| compound | space group | system | theory | remark | calculated direct band gap [eV] | experiment |
|---|---|---|---|---|---|---|
| tausonite (STO) | - | (001)-plane biaxial strain: +0.5% | HSE06 hybrid DFT | - | 3.607 | unstrained SrTiO3 (cubic perovskite, Pm-3m): smallest direct gap = 3.75 eV (Γ-Γ) |
| monoclinic Y2ScAlN4 | P2/m, no. 10 | - | DFT-LDA | doubtful: the gap is so narrow that the bands may be crossed or inverted | 0.142 | - |
| tetragonal BiSi2NbO8 | I-4m2, no. 119 | - | HSE06 hybrid DFT | - | 2.112 | - |
| orthorhombic Cs2ZnS2 | Ibam, no. 72 | constrained to the Cs2MnS2 lattice | DFT-LDA | - | 2.754 | - |
| pyrite-type CdSe2 | Pa-3, no. 205 | - | GGA-PBEsol | - | 0.744 | - |
| tetragonal K2Na2OBr2 | I4/mmm, no. 139 | - | HSE06@PBE | - | 2.700 | - |
| rock-salt NaBr | Fm-3m | - | GGA-PBE | - | 4.218 | band gap = 7.1 eV |
| tetragonal InBN2 | P-4m2, no. 115 | - | GW (G₀W₀@PBEsol) | - | 1.384 | - |
| orthorhombic NaLiMg2F6 | Amm2, no. 38 | P = 5 GPa | GGA-PBEsol | - | 7.309 | - |
| α-quartz-type beryllium fluoride | - | (0001)-plane biaxial strain: -0.75% | GW (G₀W₀@PBE) | - | 13.18 | - |
| hexagonal Al2NP | P-6m2, no. 187 | - | HSE06 hybrid DFT | - | 1.517 | - |
| monoclinic HfSn2PtSe8 | C2/m, no. 12 | - | WC | - | 0.233 | - |